crystal & symmetry & experiment & theory & net magnetic moment μ [μ_B/atom] \\
\hline
MgCuZn$_3$O$_5$ & Imm2, No. 44 & - & HSE06 & 0.10 \\
D03 Fe$_3$Ge & - & saturation moment per atom 1.323 μB (saturation magnetisation) & WC & 1.52 \\